Computed values

trigonal PbTi₂O₆ (space group P-31m, No. 162) was studied in r2SCAN+rVV10, where its net moment equals 0.00 μB/atom.
Within r2SCAN meta-GGA, trigonal Eu₂NF₂ (space group P-3m1, No. 164) is found to have a density of 7.49 g/cm³, an energy above competing phases of 17 meV/atom, a cohesive energy of 5.08 eV/atom and a states at Fermi level of 1.23 per eV per atom.
Ru: the Ru(0001) surface with 1 Cu, 1 O and 1 H added, structure dc0814 was studied in our DFT code (PBEsol), where its energy from the start equals -1.97 eV.
tetragonal La₃Ge₂N₆ (space group I4/mmm, No. 139) was studied in r2SCAN meta-GGA, where its energy of formation equals -0.84 eV/atom.
Within DD-r2SCANH, rhombohedral Al₄B₆O₁₅ (space group R3, No. 146) is found to have a calculated band gap of 10.14 eV.
Within VASP (PBE, rigid bands), Cl|Ge1Si1|H at −3% strain with 3.3×10¹² electrons per cm² is found to have a Stark shift of the gap of 67 meV, a gate voltage of -0.0425 V and a capacitance-equivalent thickness of 1.67 nm.
Within VASP (PBE), Ag on Ag(100) at +2% strain, at 300 K and 0.02 ML/s is found to have a terrace barrier of 0.470 eV, a descent barrier of 0.600 eV, a log10 of the islands per cm² of 11.88, a seed left bare at 1 ML of 23.7 % and an atoms swapped into the seed of 0.0 %.
Within r2SCAN meta-GGA, Ag3NbS4 (space group I-42m) is found to have a calculated least direct gap of 1.33 eV.
Within r2SCAN meta-GGA, a neutral missing oxygen atom (v_O) in triclinic Ag₃Mo₂O₈ (space group P-1, No. 2) is found to have a change of the net moment by a vacancy of 0.00 μB.
Within r2SCAN meta-GGA, tetragonal Ta₄SiSb₂ (space group I4/mcm, No. 140) is found to have an energy of formation of -0.35 eV/atom.
The (20-1) surface of MoP2 (space group C2/m) was studied in r2SCAN meta-GGA, where its surface energy equals 1.17 J/m2.
Within DFT (PBE), tetragonal Y₂MgGa₂ (space group P4/mbm, No. 127) is found to have a volume of 23.5 Å³/atom.
The (11-21) surface of ThIrSn (space group P-62m) was studied in r2SCAN meta-GGA (remark: on the ThIr side of (11−21), nearest to Ir and Th), where its energy of CH4's fragments side by side in r2SCAN equals 0.06 eV.
tetragonal Ba₃AuH₅ (space group P4/mmm, No. 123) was studied in r2SCAN meta-GGA, where its density equals 5.36 g/cm³ and its cohesive energy equals 2.91 eV/atom.
Within HSE06 hybrid DFT, trigonal Th₃O₄NF (space group P3m1, No. 156) is found to have a net moment of 0.00 μB/atom.
Within r2SCAN meta-GGA, rhombohedral ZnIn₂Al₂O₇ (space group R3m, No. 160) is found to have an energy of formation of -2.40 eV/atom.
Within r2SCAN+rVV10, orthorhombic Cs₂Ag₂IBr₃ (space group Pmma, No. 51) is found to have a volume of 34.3 Å³/atom.
CaIrO3-type sodium trifluorozincate was studied in r2SCAN meta-GGA, where its net moment equals 0.00 μB/atom.
RaSrO2 (space group P63/mmc) was studied in r2SCAN meta-GGA, where its energy of formation equals -2.72 eV/atom.
Within VASP (PBE), the Au film grown at 340 K and 0.2 ML/s on the Pd(100) substrate strained by −2% is found to have a terrace barrier of 0.552 eV, a descent barrier of 0.488 eV, a log10 of the islands per cm² of 12.52, a seed left bare at 1 ML of 3.71 % and an atoms swapped into the seed of 0.0 %.
orthorhombic SrAl₂Se₄ (space group Cccm, No. 66) was studied in HSE06 hybrid DFT, where its calculated band gap equals 3.89 eV.
the ruthenium Σ7(21-30) grain boundary co-doped with boron and zirconium was studied in our DFT code (PBE), where its boundary energy equals -0.225 J/m², its embrittling potency equals 0.108 eV per solute and its boundary expansion equals 1.00 Å.
In experiments on ScAu (Pm-3m), the formation enthalpy is -152 kJ/mol, or -0.789 eV/atom. Within r2SCAN meta-GGA, ScAu (space group Pm-3m) is found to have an energy of formation of -0.86 eV/atom.
Within DFT (PBE), hexagonal ScIrAs (space group P-62m, No. 189) is found to have a net moment of 0.00 μB/atom.
Within r2SCAN meta-GGA, rhombohedral CsLiY₂O₄ (space group R3m, No. 160) is found to have a density of 5.08 g/cm³ and a cohesive energy of 5.65 eV/atom.
ZnO:Li ([Li] = 10^20.6 cm⁻³, growth temperature 1300 °C, anion share 1) was studied in HSE (33% exact exchange) with charged-cell correction, where its acceptor level equals 0.499 eV.
Within r2SCAN+U, orthorhombic La₂NiO₄ (space group Immm, No. 71) is found to have an energy of formation of -2.96 eV/atom.
Within r2SCAN+rVV10, tetragonal SrNi₂Sb₂ (space group I4/mmm, No. 139) is found to have a net moment of 0.00 μB/atom.
Within BEEF-vdW, MgRhIn2 (space group Fm-3m) is found to have a net moment of 0.00 μB/atom.
Within HSE06 hybrid DFT, tetragonal antimony chloride oxide (space group P4/nmm, No. 129) is found to have a calculated least direct gap of 3.63 eV.
KGeI3 (space group R3c) was studied in r2SCAN+rVV10, where its net moment equals 0.00 μB/atom.
tetragonal La₂SbO₂ (space group I4/mmm, No. 139) was studied in r2SCAN meta-GGA, where its density equals 6.21 g/cm³, its cohesive energy equals 6.17 eV/atom and its states at Fermi level equals 0.168 per eV per atom.